DFT results

When B1 InN is calculated with MS2, the average volume per atom is 12 Å3/atom. In the lab, InN (P63mc) shows a volume of 15.39 Å³/atom (diffraction).